formula & space group & system & theory & remark & result & expt. \\
\hline
stishovite (SiO2) & P42/mnm & (101) surface, 6.8 Å film & non-SCC DFTB (tight binding) & - & surface energy 1.8 J/m2 & SiO2 (amorphous): mean surface energy = 0.27 J/m² (surface enthalpy) \\
LaCuAl3 & I4mm & (100)-oriented surface, 4.3 Å thick & r2SCAN meta-GGA & doubtful: it includes the strain energy of another functional's geometry & surface energy 1.4 J/m2 & - \\
ordered TiSe0.5S0.5 & Imm2 & (100)-oriented surface, 9.9 Å thick & rev-vdW-DF2 & - & density of states within about 0.2 eV of the Fermi level 0.749 states/eV per atom & - \\
magnesium monoxide & - & - & DFT (PBEsol) & - & volume 10 Å³/atom & volume = 9.34 Å³/atom (diffraction) \\
GeSb2S2Te2 & R3m & - & r2SCAN+rVV10 & doubtful: the k-points may have missed a band edge, or a crossing of bands & mean electron mass 0.15 m_e & - \\
Fe2CoNi & P4/mmm & (110)-oriented surface, 6.8 Å thick & WC & - & net moment 1.7 μB/atom & - \\
R8 germanium & - & - & DFT-LDA & - & density of states within about 0.2 eV of the Fermi level 0.151 states/eV per atom & - \\
lithium fluoride & - & (001)-oriented surface, 13.7 Å thick & DFT (PBE) & - & electron affinity 0.8 eV & LiF (Fm-3m): electron affinity = 1 eV (nanostructure, 15 nm nanocrystalline film on Si(001), not epitaxial, (e) \\
Zr4CuHg & P4/mmm & - & DFT (PBEsol) & - & density of states within about 0.4 eV of the Fermi level 0.833 states/eV per atom & - \\
InGaNAs & R3m & (11-20)-oriented surface, 7.1 Å thick & DFT (PBEsol) & - & electron affinity 4.2 eV & - \\
Al13Os4 & P-1 & Sn substituting for Al (site 7 of 7), 1 in 26 & r2SCAN+rVV10 & - & density of states within about 0.4 eV of the Fermi level 0.207 states/eV per atom & - \\
lautite (CuAsS) & Pnma & (010)-oriented surface, 5.6 Å thick & DFT (PBEsol) & - & mean distance to the nearest neighbour 2.198 Å; distance between the film's outermost nuclei 4.061 Å; shortest distance between two atoms 2.149 Å & - \\
TiV3O8 & P2/m & Sc_V center (site 2 of 2), 8.33% Sc substitution & DFT (PBEsol) & - & lattice constant a 4.560 Å; lattice constant b 2.865 Å; lattice constant c 9.136 Å; mean distance from the doped site to its 6 nearest neighbours 2.064 Å; change in volume per atom 1.335 % & - \\
pyrite-type gold diantimonide & - & (001)-oriented surface, 13.6 Å thick & DFT (PBEsol) & - & work function 4.3 eV & - \\
SnSi4GeC6 & Cm & - & r2SCAN meta-GGA & - & volume 11 Å³/atom & - \\
ordered Hf0.5Zr0.5H2 & C2/m & (010)-oriented surface, 5.3 Å thick & r2SCAN meta-GGA & doubtful: it includes the strain energy of another functional's geometry & surface energy 1.9 J/m2 & - \\
CsCl-type IrGa & - & - & DFT-LDA & - & theoretical band gap 0.0 eV & - \\
InGa5N6 & R3 & - & DFT (PBEsol) & - & lattice constant a 5.615 Å; lattice constant c 15.80 Å; density 6.322 g/cm³; mean distance to the nearest neighbour 1.961 Å; mean distance from Ga to its 4 nearest neighbours 1.957 Å & - \\
HfTiS2Se2 & P2/m & neutral Ti vacancy, 24-atom cell, from the pure elements & DFT-LDA & doubtful: it includes the strain energy of another functional's geometry & defect formation energy 6.6 eV & - \\
ordered NaReAs0.5P0.5 & P4mm & +3% biaxial strain in the (001) plane & DFT (PBE) & - & lattice constant a 4.085 Å; lattice constant c 7.030 Å & - \\
AlBP2 & P3m1 & (11-20) surface, 3.5 Å film & PET-OMAD-S (machine-learned potential) & - & surface energy 0.7 J/m2 & - \\
Ta2W2Mo & Cm & - & DFT (PBEsol) & - & density of states within about 0.2 eV of the Fermi level 0.504 states/eV per atom & - \\
ScInAl2O6 & P-3m1 & (10-10)-oriented surface, 11.2 Å thick & SevenNet-l3i5 (machine-learned potential) & - & surface energy 1.0 J/m2 & - \\
Ge2SeTe & Cm & - & DFT (PBEsol) & - & shear modulus (Hill average) 34.37 GPa; Young's modulus (Hill average) 82.86 GPa; Poisson's ratio (Hill average) 0.205; longitudinal speed of sound in a polycrystal 3.888 km/s; transverse speed of sound in a polycrystal 2.367 km/s & - \\